Computed values

crystal & symmetry & experiment & method & volume [Å³/atom] \\
\hline
monoclinic MgZnBe$_{4}$N$_{4}$ & P2/m & - & r2SCANh & 7.6 \\
BiAl2Se5 & C2/m & - & r2SCAN+rVV10 & 27.0 \\
hexagonal Sr$_{2}$LaMnGeF$_{5}$ & P6$_{3}$mc & - & r2SCAN+U & 18.5 \\
orthorhombic CdMnGeO$_{4}$ & Imma & - & r2SCAN+U+rVV10 & 12.0 \\
monoclinic OsSe$_{6}$ & P2$_{1}$/c & - & r2SCAN+rVV10 & 24.3 \\
LaPd2VO6 & Pnma & - & DFT (r2SCAN) & 14.3 \\
tetragonal Fe$_{2}$VO$_{4}$F & I4$_{1}$/amd & - & r2SCAN+U & 13.0 \\
triclinic CuPI$_{5}$ & P1 & - & r2SCAN+rVV10 & 35.3 \\
orthorhombic CdMnSe$_{2}$ & Pna2$_{1}$ & - & r2SCAN+rVV10 & 26.5 \\
triclinic Li$_{3}$MoO$_{4}$(OH) & P$\bar{1}$ & - & DFT (r2SCAN) & 9.1 \\
triclinic Sr$_{2}$WO$_{4}$S & P$\bar{1}$ & - & DFT (r2SCAN) & 18.4 \\
monoclinic OsSb$_{2}$O$_{6}$ & C2/c & - & hybrid DFT (HSE06) & 12.8 \\
perovskite CaNiH$_{3}$ & - & volume = 8.96 Å³/atom (diffraction) & DFT (r2SCAN) & 8.6 \\
monoclinic Cu$_{2}$GeO$_{5}$ & P2$_{1}$/m & - & DFT (r2SCAN) & 12.1 \\
La2Co3Ru & C2/m & - & DFT (r2SCAN) & 17.6 \\
orthorhombic La$_{3}$Rh$_{2}$Pt & Pnma & - & DFT (r2SCAN) & 24.2 \\
tetragonal BaTi$_{5}$Al$_{3}$ & P4/mmm & - & DFT (r2SCAN) & 21.2 \\
cubic MgCr$_{2}$Te$_{4}$ & Fd$\bar{3}$m & - & r2SCAN+rVV10 & 27.7 \\
orthorhombic Li$_{4}$Mn$_{8}$Fe$_{3}$AlO$_{16}$ & Pmmm & - & r2SCAN+U & 9.8 \\
In3C2 & P4/mmm & - & DFT (r2SCAN) & 24.1 \\
monoclinic Pd$_{5}$Te$_{4}$ & P2$_{1}$ & - & r2SCAN+rVV10 & 21.4 \\
cubic ZrRuSb & F$\bar{4}$3m & - & DFT (r2SCAN) & 21.0 \\
hexagonal Co$_{3}$Ni$_{4}$B$_{3}$ & P6$_{3}$mc & - & DFT (r2SCAN) & 9.0 \\
tetragonal GaSn$_{2}$Sb & P$\bar{4}$2$_{1}$m & - & r2SCAN+rVV10 & 31.6 \\